Computed values

Within PBE, trigonal GaSc2N3 [No. 164] is found to have a theoretical Eg^dir of 0.993 eV.
Within r2SCAN, SiO2 [Fd-3m] (+3.6% uniaxial strain along [001]) is found to have a theoretical Eg^dir of 5.962 eV. In the lab, unstrained SiO2 (P42/mnm) shows an optical gap of 8.75 eV (single crystal, 290 K, optical absorption threshold).